## NaCl-type YP, Ba_Y defect, 1 out of 16
GGA-PBEsol results
density of states within about 0.4 eV of the Fermi level: 0.174 states/eV per atom

## Al5As4Sb (I-4m2)
MACE-MPA-0 (machine-learned potential) results
lowest optical phonon at the zone centre (negative if imaginary): 62.96 cm⁻¹

## In3Ga3As5Sb (P3m1), neutral Ga vacancy (site 2 of 3), 36-atom cell
HSE results
remark: doubtful: the run may have ended in a false, metastable or unconverged electronic or spin state
computed widest gap near the Fermi level: 0.249 eV
computed gap between filled and empty levels: 0.000 eV
net spin moment of the cell: 0.173 μB
largest spin moment on one atom: 0.003 μB

## ordered WS1.5Se0.5 (P3m1), Se_W× defect (next to 6 S), periodic cell with 24 atoms
PBE+D3(BJ) results
computed widest gap near the Fermi level: 0.419 eV
computed gap between filled and empty levels: 0.163 eV

## Ba2CaPbO (P4/mmm)
GGA-PBEsol results
remark: doubtful: the cell and its end members may not have kept one structure
energy of mixing from Ba3PbO and Ca3PbO in the Pm-3m structure: 63.15 meV/atom

## 2H-SiC, As_C defect, +1.5% (0001) epitaxial strain, dopant fraction 1/18
GGA-PBE results
lattice constant a: 3.136 Å
lattice constant c: 5.156 Å
mean distance from the doped site to its 4 nearest neighbours: 2.242 Å
change in volume per atom: 1.691 %

## ordered Ta0.75Nb0.25C (Pm-3m)
r²SCAN results
remark: doubtful
density of states within about 0.4 eV of the Fermi level: 0.307 states/eV per atom

## In2S3 (R-3m), ultrathin sheet, 1L
revPBE+D3 results
electron affinity: 5.54 eV

## ordered Nb4NiSn0.5Si0.5 (P422)
GGA-PBEsol results
volume: 16.5 Å³ per atom

## BiSbSe2Te (R3m), ultrathin sheet, 1L
rVV10 results
computed smallest direct gap: 1.081 eV
measured: bulk BiSbSe2Te (tetradymite solid solution, R-3m): band gap = 0.3 eV (77 K, scanning tunneling spectroscopy)

## In2NP (R3m), V_N× defect (site 2 of 2), periodic cell with 32 atoms
GGA-PBE results
mean outward shift of the defect site's first shell of neighbours: 0.020 Å
largest shift of a host atom: 0.227 Å

## ordered Cd0.5Hg0.5S (R3m), Li_Hg defect, 1 out of 7
GGA-PBE results
lattice constant a: 4.179 Å
lattice constant c: 20.54 Å
mean distance from the doped site to its 4 nearest neighbours: 2.456 Å
change in volume per atom: -2.067 %

## SnCO4 (100) surface (I-4), film 4.8 angstroms in thickness
HSE06@PBE results
electron affinity: 5.45 eV

## HfTi3O8 (Cmmm), neutral O vacancy (site 3 of 3), 24-atom cell
r²SCAN results
remark: doubtful
net spin moment of the cell: 2 μB
largest spin moment on one atom: 0.344 μB

## GeSe2 (110) surface (I-42d), film 12.9 angstroms in thickness
GGA-PBEsol results
remark: doubtful: it includes the strain energy of another functional's geometry
surface energy: 0.49 J/m²

## GaBAsSb (R3m), As_Sb× defect, relative to the pure elements, supercell of 28 atoms
MACE-MPA-0 (machine-learned potential) results
formation energy: 0.03 eV

## GaAl2N3 (P2), C_N defect (next to 2 Al and 2 Ga), 1 out of 12
MACE-MPA-0 (machine-learned potential) results
substitution energy: 3.19 eV

## AlN (11-20) surface, film 6.3 angstroms in thickness
GGA-PBEsol results
electron affinity: 3.18 eV
measured: AlN (P63mc): electron affinity = 1.9 eV

## InSe (R3m), ultrathin sheet, 2 layers thick
PBE0@PBE results
computed band gap: 2.29 eV
measured: InSe (R3m): band gap = 1.62 eV (nanostructure, 4 layers, 300 K, Photoluminescence)

## ordered CuSe0.5Te0.5 (Pmm2), Se_i× defect, relative to the pure elements, supercell of 32 atoms
PET-OMAD-S (machine-learned potential) results
remark: doubtful: it includes the strain energy of another functional's geometry
formation energy: 1.33 eV

## InGa3S4 (P3m1)
PBE+D3(BJ) results
lattice constant a: 3.666 Å
lattice constant c: 15.74 Å

## MgPdPt2N3F3 (Pm)
GGA-PBEsol results
remark: doubtful: it includes the strain energy of another functional's geometry
formation energy: -0.52 eV per atom

## ordered PdGe0.5Si0.5 (100) surface (P2_1), film 9.9 angstroms in thickness
PW91 results
work function: 4.46 eV

## ordered BiSbSe0.5Te2.5 (Cm)
GGA-PBEsol results
remark: doubtful: the gap is so narrow that the bands may be crossed or inverted
computed smallest direct gap: 0.121 eV